Simulation summary

Within TASK, Ca$_2$AsI [R3m] is found to have a calculated smallest direct gap of 2.990 eV.

Within HSE06, Mg$_4$Te$_3$S [Cm] is found to have a calculated smallest direct gap of 2.717 eV.

Within HISS, W$_3$MoS$_4$O$_4$ [Pm] (-2% uniaxial strain parallel to [100]) is found to have a calculated smallest direct gap of 2.074 eV.

Within B3PW91, In3Al2P3As2 [Imm2] is found to have a calculated smallest direct gap of 1.905 eV.

BaH4O2BrCl [Cm] was studied in PBEsol, where its calculated smallest direct gap equals 5.032 eV.

Within rVV10, WMo$_3$Se$_4$Te$_4$ [P3m1] (sheared by +3.38% between the [1-100] and [11-20] axes) is found to have a calculated smallest direct gap of 0.434 eV.

Within r2SCAN, Ag$_3$AsS$_4$ [I-42m] is found to have a calculated smallest direct gap of 0.796 eV.

Within LDA, SrZnOTe [P6$_3$mc] is found to have a calculated smallest direct gap of 1.700 eV.

Within HISS, Cu$_2$HgIn$_2$Se$_3$S$_2$ [Cm] is found to have a calculated smallest direct gap of 1.195 eV.

Experimentally, unstrained Zr3N4 (cubic Th3P4 type, I-43d) has a band gap of 1.6 eV (direct; spectroscopy combined with theory, soft X-ray spectroscopy). Within evGW0@r2SCAN, the zirconium nitride Zr$_3$N$_4$ [R-3m] ((0001) biaxial strain, ε = -0.8%) is found to have a calculated smallest direct gap of 1.736 eV.

RbCuSe [P63/mmc] (on the lattice of KCuSe) was studied in r2SCAN+D3(BJ), where its calculated smallest direct gap equals 0.739 eV.

the magnesium silver gallium selenide Mg$_2$AgGaSe$_4$ [I-42m] was studied in HISS, where its calculated smallest direct gap equals 2.936 eV.

Within B3LYP, the gallium aluminum phosphide GaAl$_2$P$_3$ [Imm2] (+1% uniaxial strain parallel to [100]) is found to have a calculated smallest direct gap of 3.309 eV.

Within WC, the magnesium lead tin sulfide Mg$_2$PbSnS$_4$ [P2/m] is found to have a calculated smallest direct gap of 0.899 eV.

the rubidium calcium chloride RbCa$_2$Cl$_5$ [Immm] (P = 6 GPa) was studied in LDA (VWN), where its calculated smallest direct gap equals 4.307 eV.

Within rSCAN, rock salt CaTe [Fm-3m] is found to have a calculated smallest direct gap of 3.041 eV.

In experiments on MgTe (F-43m), the band gap is 3.5 eV (quoted in the Experimental column of Table 1). Within PBEsol+SOC, zinc blende MgTe is found to have a calculated smallest direct gap of 2.011 eV.

chalcopyrite CuBSe$_2$ ((100) biaxial strain, ε = -1.5%) was studied in r2SCAN, where its calculated smallest direct gap equals 1.617 eV.

When BiFeO3 (R3c) is measured, the ordered moment is 3.8 μB (for Fe, approximate). Within DD-PBE0, rhombohedral BiFeO$_3$ [R3c] is found to have a calculated smallest direct gap of 2.070 eV and a maximum atom-resolved spin moment of 3.890 Bohr magnetons.

Li$_2$ZnGeTe$_4$ [I-42m] was studied in DD-PBE0, where its calculated smallest direct gap equals 1.298 eV.

Within PBEsol+D3(BJ), Mg$_4$SSe$_2$Te [R3m] is found to have a calculated smallest direct gap of 1.502 eV.

Within DD-PBE0, SnFBr [C2/m] (P = 8 GPa) is found to have a calculated smallest direct gap of 2.913 eV.

In4PAsSb2 [Pmm2] (at 3 GPa) was studied in HSE06, where its calculated smallest direct gap equals 0.590 eV.

When unstrained WS2 (P63/mmc) is measured, the smallest direct gap is 2.0 eV (300 K, A exciton transition energy, exciton binding not added). 2H-WS2 [P63/mmc] (+3.6% shear strain between [0001] and [11-20]) was studied in HSE06+D3(BJ), where its calculated smallest direct gap equals 2.245 eV.

Within HISS, InGa$_2$Al$_3$As$_4$Sb$_2$ [Cm] is found to have a calculated smallest direct gap of 1.190 eV.

In the lab, Al0.5In0.5N (alloy, wurtzite, P63mc) shows an optical gap of 2.56 eV (film, sputtered on sapphire, degenerate n-type 10^20-10^21 cm-3, Burstein-Moss shifted). Within HSE06, the indium aluminum nitride InAlN$_2$ [P3m1] ((11-20) biaxial strain, ε = -1%) is found to have a calculated smallest direct gap of 2.149 eV.

Within HSE06+D3, YClBr$_2$ [C2/m] ((001) biaxial strain, ε = +0.75%) is found to have a calculated smallest direct gap of 5.355 eV, a strain energy per atom of 0.358 meV per atom and an average in-plane normal stress (+ tensile, − compressive) of 0.279 GPa.

Within HSE06+D3(BJ), AsSeI [P2$_1$/m] is found to have a calculated smallest direct gap of 1.758 eV, a direction-averaged hole mass m$_h$ (harmonic mean) of 0.750 m0, a modulus of rigidity (Hill average) of 9.98 GPa, a Young's modulus (Voigt–Reuss–Hill average) of 26.30 GPa and a Hill-averaged Poisson ratio of 0.318.

Within HISS, Pb3SnS4 [R-3m] is found to have a calculated smallest direct gap of 0.651 eV.

CsGe$_{2}$KPd [P$\bar{6}$m2, #187] ((10$\bar{1}$0) biaxial strain, ε$_{∥}$ = +2%, ε$_{⊥}$ = 0) was studied in PBEsol, where its calculated smallest direct gap equals 0.381 eV.

As measured, unstrained CdGa2O4 (Fd-3m) has a band gap of 3.5 eV (powder, diffuse reflectance). CdGa2O4 [Fd-3m] (on the lattice of ZnGa2O4) was studied in BEEF-vdW, where its calculated smallest direct gap equals 2.314 eV.

the potassium silver zirconium selenide KAg$_3$ZrSe$_4$ [P-43m] (+1.6% [110] uniaxial strain, lateral dimensions fixed) was studied in HISS, where its calculated smallest direct gap equals 3.215 eV, its strain energy per atom equals 0.883 meV per atom and its σ$_{uniaxial}$ (tensile > 0) equals 0.571 GPa.